Simulation summary

TaPtSe$_4$ (P2/m), under 0.5 GPa; LDA; density of states within about 0.2 eV of the Fermi level: 0.519 states/eV per atom
Cu$_2$MgCl$_4$ (Aem2); PET-OMat-S+D3(BJ) (machine-learned potential); energy relative to the I-42m order: 18.72 meV/atom
Co$_5$Pd$_3$ (R3m), under 2.5 GPa; PBEsol; density of states within about 0.2 eV of the Fermi level: 1.052 states/eV per atom; spin polarisation near the Fermi level: -67.11 %; largest spin moment on one atom: 1.949 μB
MnCo2Ge (Fm-3m); LDA; density of states within about 0.2 eV of the Fermi level: 0.351 states/eV per atom; mean Fermi velocity: 4.642 10⁵ m/s; spin polarisation near the Fermi level: 71.38 %; largest spin moment on one atom: 2.912 μB; magnetocrystalline anisotropy (positive for an easy axis): 0.000 meV/atom; magnetocrystalline anisotropy per volume (positive for an easy axis): 0.000 MJ/m³ [experimental value: ordered moment 3.25 μB (for Mn, XMCD)]
Rb6H4ClF (C2/m); PBEsol; lowest optical phonon at the zone centre (negative if imaginary): 37.36 cm⁻¹; mean electronic relative permittivity: 2.689; long-wavelength refractive index (mean over directions): 1.640
CrBO$_4$ (I$\bar{4}$); WC; largest spin moment on one atom: 0.945 μB
Ag$_8$In$_3$Sn (R3m); r²SCAN; volume: 20.1 Å³ per atom
ScTiMn$_4$ (F$\bar{4}$3m), moments aligned in the same direction; PBEsol; theoretical band gap: 0.00 eV